DFT results

Formula	Symmetry	System	Method	Remark	Result	experiment
monoclinic MgHfZr	P2_1/m	2 + 2 superlattice	PBEsol	-	average DOS within approximately ±0.4 eV of the Fermi level 0.759 states/eV per atom; Voigt–Reuss–Hill shear modulus 46.96 GPa; polycrystalline Young's modulus (Hill) 116.9 GPa; Poisson's ratio (Hill) 0.245; polycrystalline longitudinal elastic wave velocity v_l 4.367 km s⁻¹; transverse acoustic velocity v_T in polycrystalline form 2.539 km s⁻¹	-
CaPb2Te3	Immm	-	r2SCAN	-	electron band mass 0.17 mₑ	-
cubic lanthanum iron oxide	Pm-3m	-	r2SCAN	-	average DOS within approximately ±0.4 eV of the Fermi level 0.340 states/eV per atom; spin polarisation in the vicinity of the Fermi level -46.05 %; largest on-site spin moment 3.344 μ_B	LaFeO3 (orthorhombic perovskite, Pnma): ordered moment = 4.6 μB (for Fe)
Cs2Cu2SSe	Amm2	-	r2SCAN	-	heat of formation -0.89 eV atom⁻¹	-
orthorhombic AgAuCu2Co2Sn2	Pmmm	2 + 2 superlattice	PBEsol	-	heat of formation 0.08 eV atom⁻¹	-
orthorhombic diiron carbide	Pnnm	-	RPA@PBEsol	doubtful: it includes the strain energy of another functional's geometry	heat of formation 0.13 eV atom⁻¹	Fe2C (phase not stated): formation enthalpy = 4.93 kcal/mol (298 K)
orthorhombic lead diselenide	Pnnm	-	HLE16	-	onset of the high-absorption region (α ≥ 10/μm) 1.536 eV; reflectivity at 589 nm 25.24 %; refractive index n (λ = 589 nm) 2.841; imaginary refractive index (589 nm) 0.669; refractive index n (λ = 193 nm) 0.781; imaginary refractive index (193 nm) 2.211	-
rhombohedral W4Cr	R-3m	-	MACE-MPA-0 (machine-learned potential)	-	heat of formation 0.05 eV atom⁻¹	-